DFT results

Experiment gives unstrained CsPbF3 (Pm-3m) a volume of 22.12 Å³/atom (diffraction). With WC, we obtain for cubic CsPbF3 ((001) in-plane biaxial strain of +1%) a mean atomic volume of 23.0 Å³ per atom.

Calculations on CsCl-type RhAl with DFT-r2SCAN yield a DOS near E_F (about ±0.2 eV) of 0.241 states/eV per atom, an average band velocity magnitude at E_F of 6.085 10⁵ m/s, a G_VRH of 106.3 GPa, a Hill Young's modulus E_H of 274.0 GPa, an elastic constant C11 of 330.9 GPa and an elastic constant C12 of 158.6 GPa.